Simulation summary

[GFN1-xTB (tight binding)] diamond cubic tin: shear modulus (Hill average) = 17.07 GPa, Young's modulus (Hill average) = 46.69 GPa, elastic constant C11 = 74.48 GPa, elastic constant C12 = 50.83 GPa, elastic constant C44 = 21.84 GPa, Poisson's ratio (Hill average) = 0.367; vs observed: C11 = 69 GPa (inelastic neutron scattering), C12 = 29 GPa (diamond), C44 = 36.2 GPa (semiconducting form); Sn (I41/amd): Young's modulus = 44.3 GPa (tensile); Sn (beta (white tin), I41/amd): Poisson's ratio = 0.33; Sn (β, I41/amd): shear modulus = 18 GPa
[GFN1-xTB (tight binding)] In2Ga3N5 (R3m): shear modulus (Hill average) = 41.06 GPa, Young's modulus (Hill average) = 106.9 GPa, elastic constant C11 = 145.7 GPa, elastic constant C12 = 60.15 GPa, elastic constant C13 = 56.54 GPa, elastic constant C33 = 171.3 GPa
[PET-MAD-S 1.6 (machine-learned potential)] ordered HgS₀.₅Se₀.₅ (P3m1): shear modulus (Hill average) = 14.01 GPa, Young's modulus (Hill average) = 38.42 GPa, elastic constant C11 = 68.54 GPa, elastic constant C12 = 42.59 GPa, elastic constant C13 = 35.57 GPa, elastic constant C33 = 83.31 GPa
[Stillinger-Weber (force field)] CdHgZnS3 (P3m1): shear modulus (Hill average) = 32.72 GPa, Young's modulus (Hill average) = 85.98 GPa, elastic constant C11 = 127.5 GPa, elastic constant C12 = 53.31 GPa, elastic constant C13 = 50.87 GPa, elastic constant C33 = 127.8 GPa
[PBE] AlGaInSb₃ (P3m1) (remark: doubtful): shear modulus (Hill average) = 22.96 GPa, Young's modulus (Hill average) = 58.37 GPa, elastic constant C11 = 73.88 GPa, elastic constant C12 = 31.18 GPa, elastic constant C13 = 20.63 GPa, elastic constant C33 = 89.91 GPa
[MACE-MPA-0 (machine-learned potential)] CoCuPd (P-3m1): shear modulus (Hill average) = 66.80 GPa, Young's modulus (Hill average) = 176.5 GPa, elastic constant C11 = 275.9 GPa, elastic constant C12 = 123.5 GPa, elastic constant C13 = 94.96 GPa, elastic constant C33 = 302.2 GPa
[PET-OMAD-S (machine-learned potential)] Al₁₁Ta₂Ti₃ (P4mm): shear modulus (Hill average) = 74.19 GPa, Young's modulus (Hill average) = 182.6 GPa, elastic constant C11 = 188.7 GPa, elastic constant C12 = 93.23 GPa, elastic constant C13 = 61.75 GPa, elastic constant C33 = 204.7 GPa
[CHGNet 0.3.0 (machine-learned potential)] BaFe2ZrO6 (R3): shear modulus (Hill average) = 34.17 GPa, Young's modulus (Hill average) = 92.89 GPa, elastic constant C11 = 221.0 GPa, elastic constant C12 = 108.2 GPa, elastic constant C13 = 65.24 GPa, elastic constant C33 = 128.0 GPa
[MACE-MPA-0 (machine-learned potential)] Ge₇Pb₃Sn₂ (P3m1): shear modulus (Hill average) = 13.37 GPa, Young's modulus (Hill average) = 36.31 GPa, elastic constant C11 = 65.88 GPa, elastic constant C12 = 34.48 GPa, elastic constant C13 = 31.34 GPa, elastic constant C33 = 58.56 GPa
[PET-OMat-S (machine-learned potential)] AlFeLa₂O₆ (P4/mmm): shear modulus (Hill average) = 108.9 GPa, Young's modulus (Hill average) = 254.4 GPa, elastic constant C11 = 253.9 GPa, elastic constant C12 = 65.22 GPa, elastic constant C13 = 60.65 GPa, elastic constant C33 = 270.5 GPa
[PET-OMat-S (machine-learned potential)] Co₄NbNi₃Si₄ (Pm): shear modulus (Hill average) = 59.76 GPa, Young's modulus (Hill average) = 162.3 GPa
[SevenNet-l3i5 (machine-learned potential)] CdF₃H₃Pb (Pmmm): shear modulus (Hill average) = 11.21 GPa, Young's modulus (Hill average) = 29.94 GPa
[PET-OMat-S (machine-learned potential)] La2AuZn (P4/mmm): shear modulus (Hill average) = 19.41 GPa, Young's modulus (Hill average) = 51.69 GPa, elastic constant C11 = 81.61 GPa, elastic constant C12 = 44.86 GPa, elastic constant C13 = 40.27 GPa, elastic constant C33 = 57.19 GPa
[PET-OMat-S (machine-learned potential)] chromium niobate (Cmmm): shear modulus (Hill average) = 82.13 GPa, Young's modulus (Hill average) = 216.2 GPa, Poisson's ratio (Hill average) = 0.316, longitudinal speed of sound in a polycrystal = 7.756 km/s, transverse speed of sound in a polycrystal = 4.023 km/s, elastic Debye temperature = 595.8 K; vs observed: CrNbO4 (alloy, P42/mnm): shear modulus = 100 GPa, Young's modulus = 253 GPa
[r²SCAN] TiSF2 (P4/mmm), on the lattice of HfSF2: shear modulus (Hill average) = 41.86 GPa, Young's modulus (Hill average) = 95.76 GPa, elastic constant C12 = -2.31 GPa, elastic constant C13 = 4.94 GPa, elastic constant C33 = 165.5 GPa
[PET-OMat-S (machine-learned potential)] Ag₂LiPS₄ (I-42m): shear modulus (Hill average) = 14.35 GPa, Young's modulus (Hill average) = 38.74 GPa, elastic constant C11 = 54.91 GPa, elastic constant C12 = 32.36 GPa, elastic constant C13 = 38.54 GPa, elastic constant C33 = 62.36 GPa
[PET-OMat-S (machine-learned potential)] CrNiO₃ (R3) (remark: doubtful): shear modulus (Hill average) = 71.62 GPa, Young's modulus (Hill average) = 189.7 GPa, elastic constant C11 = 274.2 GPa, elastic constant C12 = 141.9 GPa, elastic constant C13 = 125.9 GPa, elastic constant C33 = 287.5 GPa
[LDA] BaK₂S₂ (P-3m1): shear modulus (Hill average) = 16.09 GPa, Young's modulus (Hill average) = 41.83 GPa, elastic constant C11 = 58.55 GPa, elastic constant C12 = 25.70 GPa, elastic constant C13 = 26.34 GPa
[PET-MAD-S 1.6 (machine-learned potential)] Ta5TiC6 (Cmmm): shear modulus (Hill average) = 153.4 GPa, Young's modulus (Hill average) = 382.3 GPa; vs observed: Ta5TiC6 (alloy, Fm-3m): Young's modulus = 544 GPa
[PET-OMat-S (machine-learned potential)] C₅Ge₃Si₅Sn₃ (R3m): shear modulus (Hill average) = 62.69 GPa, Young's modulus (Hill average) = 156.1 GPa, elastic constant C11 = 177.7 GPa, elastic constant C12 = 56.60 GPa, elastic constant C13 = 54.97 GPa, elastic constant C33 = 237.6 GPa
[PET-MAD-S 1.6 (machine-learned potential)] Si₄TiW (F222): shear modulus (Hill average) = 136.1 GPa, Young's modulus (Hill average) = 323.2 GPa
[PET-OMat-S (machine-learned potential)] N₆TiZr₅ (C2/m): shear modulus (Hill average) = 128.9 GPa, Young's modulus (Hill average) = 327.4 GPa, Poisson's ratio (Hill average) = 0.270, longitudinal speed of sound in a polycrystal = 7.695 km/s, transverse speed of sound in a polycrystal = 4.318 km/s, elastic Debye temperature = 628.9 K
[PBE] yttrium bromide (Pm-3m): shear modulus (Hill average) = 14.08 GPa, Young's modulus (Hill average) = 36.44 GPa, elastic constant C11 = 76.10 GPa, elastic constant C12 = 6.14 GPa, elastic constant C44 = 6.83 GPa
[SevenNet-0 (machine-learned potential)] C₂GaN (P222₁) (remark: doubtful: it relaxed to a cell whose proportions differ from the given one's by over 8%): shear modulus (Hill average) = 130.2 GPa, Young's modulus (Hill average) = 336.0 GPa, Poisson's ratio (Hill average) = 0.290, Vickers hardness (empirical estimate) = 19.67 GPa, longitudinal speed of sound in a polycrystal = 9.019 km/s, transverse speed of sound in a polycrystal = 4.908 km/s